When Fe3Sn (space group R-3m, no. 166) is calculated with r2SCAN, the mean atomic volume is 14 A^3/atom. When Fe3Sn (P63/mmc) is measured, the volume is 13.98 Å³/atom (diffraction).

When SrLaTaO4F2 (space group P-1, no. 2) is calculated with r2SCAN, the mean atomic volume is 15 A^3/atom.